- HfSiC2 (P63mc, No. 186), at p = 7.5 GPa: GGA-PBEsol change in cell volume -3.916 %
- PtRu9 (P-6m2, No. 187), at p = 3 GPa: GGA-PBEsol N(E) within ~0.2 eV of EF 0.841 states/eV per atom
- α-NaS (P-62m, No. 189), -2% equibiaxial strain in (0001): HSE06@PBE calculated Eg (direct) 2.683 eV
- IrLaP (I41md, No. 109), -0.75% equibiaxial strain in (110): optB88-vdW N(E) within ~0.2 eV of EF 0.638 states/eV per atom
- ordered Ge1.5Si1.5N4 (C2, No. 5): LDA calculated Eg (direct) 3.253 eV
- PdCo3 (Imm2, No. 44), magnetic ordering: ferromagnetic: GGA-PBEsol (remark: doubtful: it includes the strain energy of another functional's geometry) heat of formation 0.09 eV atom⁻¹
- Ti2LiS4 (Fd-3m, No. 227): GGA-PBE mean atomic volume 18.7 Å3/atom
- Sr3ZrTi2O9 (P4/mmm), +2% biaxial strain in the (110) plane: r²SCAN E(ε) − E(0) 10.46 meV atom⁻¹, ⟨σ∥⟩ (tension positive) 6.601 GPa
- LaYCo2O6 (P-3m1): SevenNet-l3i5 (machine-learned potential) (remark: not the ground state) minimum optical phonon frequency ω_min at the Γ point (imaginary modes negative) -153.4 cm^-1
- ordered Hf0.6Zr0.4N (R-3m, No. 166): MACE-MPA-0 (machine-learned potential) mean atomic volume 11.9 Å3/atom
- TaNb2ZrSi8 (C222, No. 21), ε_biax = +3.6% in the (001) plane, all other strains zero: r²SCAN calculated E_gap 0.00 eV
- ordered Ca0.5Sr0.5SnSe3 (Imm2, No. 44): HSEsol calculated Eg (direct) 0.408 eV
- ordered Sn0.3Ge0.3Si0.4 (Imm2, No. 44): GGA-PBE a-axis lattice constant 4.142 Å, b 4.172 Å, unit-cell edge length c 29.76 Å, density 4.433 g/cm3, mean nearest-neighbour (NN) spacing 2.512 Å, shortest Ge–neighbor distance in the first coordination shell 2.468 Å
- Ga2STe2, isolated sheet, lattice fixed to that of Sb2STe2: GGA-PBE N(E) within ~0.2 eV of EF 0.556 states/eV per atom
- Ti2Si3C5 (R3m, No. 160), -2.4% equibiaxial strain in (0001): rSCAN calculated E_gap 1.02 eV
- germanane (GeH) (P-3m1, No. 164), lattice fixed to that of SiH: HSE06@PBE calculated E_gap 2.26 eV
- TaLuLa2O7 (Cmmm, No. 65): GGA-PBE me* 0.58 m_e
- Sn3SrBa2O9 (P4/mmm, No. 123), +1.5% equibiaxial strain in (001): PET-MAD-S 1.6+D3(BJ) (machine-learned potential) E(ε) − E(0) 6.439 meV atom⁻¹, ⟨σ∥⟩ (tension positive) 4.837 GPa
- antiperovskite Ca3PbO (Pm-3m), at 1 GPa: rSCAN mean atomic volume 22.4 Å3/atom; vs experiment: Ca3PbO (Pm-3m) at ambient pressure: volume 22.77 Å³/atom (diffraction)
- Fe4CoNi (Pm): GGA-PBE (remark: doubtful: it includes the strain energy of another functional's geometry) heat of formation 0.01 eV atom⁻¹
- AlCuAg2 (P3m1, No. 156), ε_[11-20] = -0.8%, uniaxial: GGA-PBEsol N(E) within ~0.2 eV of EF 0.202 states/eV per atom, E(ε) − E(0) 0.474 meV atom⁻¹, longitudinal stress in uniaxial tension (+) or compression (−) -1.131 GPa
- ordered Ti0.25Zr0.75O2 (I4/mmm, No. 139): HSE06 calculated Eg (direct) 3.317 eV
- VHf3Si8 (C222, No. 21): GGA-PBE heat of formation -0.46 eV atom⁻¹
- hexagonal diamond Si (P63/mmc), -2.25% biaxial strain in the (0001) plane: SCC-DFTB (tight binding) E(ε) − E(0) 14.98 meV atom⁻¹, ⟨σ∥⟩ (tension positive) -5.397 GPa